Computed values

According to DFT-LDA, hexagonal ReS4Ta (P-6m2) has a magnetic moment of 0.00 μ_B/atom.
According to revPBE, orthorhombic Cu3MgO4 (Amm2) has a magnetic moment of 0.00 μ_B/atom.
According to DFT-LDA, cubic HgMn (Pm-3m) (constrained to the MnPd lattice) has a magnetic moment of 0.00 μ_B/atom.
According to GGA-PBEsol, monoclinic ClMn2N (Pm) has a magnetic moment of 0.00 μ_B/atom.
At the GGA-PBE level, orthorhombic FeHfSi (Pnma) shows a magnetic moment of 0.00 μ_B/atom.
According to GGA-PBE, rhombohedral Fe2IP (R3m) (constrained to the Mn2PI lattice) (remark: doubtful) has a magnetic moment of 0.96 μ_B/atom.
According to vdW-DF, orthorhombic AsClV (Amm2) has a magnetic moment of 0.00 μ_B/atom.
According to SCAN, hexagonal Li2MnO8V3 (P6_3mc) (under +4.5% shear between [1-100] and [0001]) has a magnetic moment of 0.57 μ_B/atom.
According to GGA-PBE, Fe4GeSi3 (R3) (+2% biaxial strain in the (0001) plane) has a magnetic moment of 0.49 μ_B/atom.
According to GGA-PBE, trigonal MnO6SiSr2 (P-3m1) (remark: not the ground state) has a magnetic moment of 0.30 μ_B/atom.
At the r²SCAN level, LiAg2CrO3 (P42/mnm) shows a magnetic moment of 0.00 μ_B/atom.
According to r²SCAN, AgFeF4 (P21/c) has a magnetic moment of 0.00 μ_B/atom.
According to GGA-PBE, rhombohedral Li2MgMn3O8 (R-3m) (+2.4% [0001] uniaxial strain) has a magnetic moment of 0.64 μ_B/atom. Measurements on Li2MgMn3O8 (P4332) find a net moment of 0.643 μB/atom (roughly, at 1.8 K, by magnetisation measurements, on a polycrystal).
At the PW91 level, cubic Co (Fm-3m) (AFM stacking of FM (001) layers) shows a magnetic moment of 0.00 μ_B/atom. In the lab, Co (fcc, Fm-3m) shows a saturation moment per atom of 1.7 μB (bulk phase value).
According to SCAN, tetragonal Co3FeMnNi3 (P-4m2) has a magnetic moment of 1.65 μ_B/atom.
At the r²SCAN level, tetragonal As2AuMnSr (I-4m2) shows a magnetic moment of 0.83 μ_B/atom.
According to PBE+U, Co2SnPO7 (Cm) has a magnetic moment of 0.00 μ_B/atom.
According to GGA-PBEsol, hexagonal Al3NdNiPd (P6_3/mmc) ((0001) biaxial strain, ε = -1%) has a magnetic moment of 0.56 μ_B/atom.
At the DFT-LDA level, hexagonal Co7Si4 (P-6m2) (ferromagnetic) shows a magnetic moment of 0.10 μ_B/atom.
According to r²SCAN, orthorhombic LiO5V2 (Pmn2_1) has a magnetic moment of 0.12 μ_B/atom.
At the DFT-LDA level, Ba2HfVS6 (P-3m1) shows a magnetic moment of 0.00 μ_B/atom.
At the GGA-PBEsol level, rhombohedral CdFe4NiO8 (R3m) (constrained to the MgNiFe4O8 lattice) (remark: doubtful: the cells may be in different spin or electronic states, so their differences needn't come from the stated change) shows a magnetic moment of 0.43 μ_B/atom.
At the revPBE level, NiPt (P4/mmm) (on the lattice of NiFe) shows a magnetic moment of 0.00 μ_B/atom. When unstrained NiPt (disordered, Fm-3m) is measured, the saturation moment per atom is 0.25 μB (disordered, vibrating sample magnetometer).
According to GGA-PBEsol, tetragonal CuFe2O6Sr3 (P4/mmm) ((001) biaxial strain, ε = -1.6%) has a magnetic moment of 0.45 μ_B/atom.